Computed values

At the PBE level, C substituting for N (site 2 of 2) in beta-Sn3N4 (P63/m) (1 in 16) shows a total spin magnetic moment of the cell of 1.027 Bohr magnetons and a largest local magnetic moment (spin contribution) of 0.386 Bohr magnetons.
According to PBEsol, IrRuO4 (100) (P-421m, no. 113) (film thickness 8.9 Å) has a work function Φ of 5.8 eV.
In experiments on In2Ge2O7 (C2/m), the volume is 12.73 Å³/atom (300 K, diffraction). According to PBEsol+D3, thortveitite-type In2Ge2O7 (C2/m, no. 12) has a mean atomic volume of 13 Å³ per atom.
Experimentally, Mg0.5Zn0.5O (alloy) has a band gap of 4.5 eV (film). At the HSE06 level, a neutral missing zinc atom (site 1 of 4) in ordered Mg0.5Zn0.5O (Cm, no. 8) (32 atoms per supercell) shows a computed max. energy gap near EF of 2.240 eV, a computed HOMO-LUMO energy gap ΔEHL of 0.774 eV, a total spin magnetic moment of the cell of 2 Bohr magnetons and a largest local magnetic moment (spin contribution) of 0.543 Bohr magnetons.